Within DFT-LDA, a (100)-oriented surface of strontium monosilicide [Cmcm, #63] (7.1 Å thick film) is found to have a surface energy γ of 1.1 J m⁻².
Within r2SCAN meta-GGA, Hf substituting for Ti in TiTaAlC [P-3m1] (1 in 8) is found to have a DOS near EF (about ±0.4 eV) of 0.307 states/eV per atom.
strontium disilicide [P4132, #213] was studied in PET-OMAD-S (machine-learned potential), where its formation energy per atom equals -0.4 eV atom⁻¹. Experiment gives SrSi2 (I41/amd) a formation enthalpy of -120.9 kJ/mol (298 K, Knudsen effusion mass spectrometry and weight loss).
A neutral Ti-on-Hf antisite (site 2 of 2) in Hf2TiCN2 [Imm2] (30-atom cell) was studied in DFT (PBE), where its DOS near EF (about ±0.4 eV) equals 0.321 states/eV per atom.
Within rev-vdW-DF2, Sb substituting for Sn in SnPtS4 [P-3m1] (under +2% of biaxial strain in the (0001) plane, 1 in 4) (remark: doubtful: it includes the strain energy of another functional's geometry) is found to have an energy of substitution of 1.0 eV.
Neutral Ag on the Sn site in SnAlLi5Ag [R3m, #160] (32-atom supercell, elemental reference states) was studied in MACE-MPA-0 (machine-learned potential), where its formation energy equals 0.7 eV.
A (110)-oriented surface of RuNi [P4/mmm, #123] (10.9 Å thick film) was studied in RPBE, where its E_vac − EF equals 4.5 eV.
A sheet of W2S3Se [Pm] (1 layer) was studied in PET-OMat-S (machine-learned potential) (remark: doubtful: it includes the strain energy of another functional's geometry), where its formation energy per atom equals -0.8 eV atom⁻¹.
Within PET-MAD-S 1.6+D3(BJ) (machine-learned potential), a nanosheet of W2Se3Te [C2/m, #12] (2-layer) is found to have a cleavage energy of 0.4 J m⁻².
The (010) surface of Pt2AgCu4Al3 [Cm] (6.3 Å film) was studied in DFT (PBEsol), where its E_vac − EF equals 4.4 eV.
The (001) surface of bcc Fe [Im-3m] (4.2 Å film) was studied in DFT (PBE), where its mean NN distance equals 2.456 Å, its film thickness (nucleus to nucleus) equals 2.824 Å and its minimum interatomic distance equals 2.456 Å.
Within PBE+D3(BJ), a nanosheet of TaZrHfSe6 [P312, #149] (2-layer) is found to have a DOS near EF (about ±0.2 eV) of 0.384 states/eV per atom.
Pt2SSe2Te [P3m1, #156] was studied in r2SCAN meta-GGA (remark: doubtful), where its DOS near EF (about ±0.4 eV) equals 0.234 states/eV per atom.
A Ti substitutional on Nb in niobium arsenide [I41md, #109] (1 out of 18) was studied in DFT (PBE) (remark: doubtful), where its calculated energy gap between occupied and unoccupied states equals 0.000 eV.
A (11-20)-oriented surface of SnCdSrH2 [P3m1, #156] (9.5 Å thick film) was studied in PET-OMat-S (machine-learned potential), where its surface energy γ equals 0.4 J m⁻².
Within DFT (PBEsol), a (100)-oriented surface of VTiGe2 [Imm2, #44] (6.4 Å thick film) is found to have an E_vac − EF of 3.9 eV.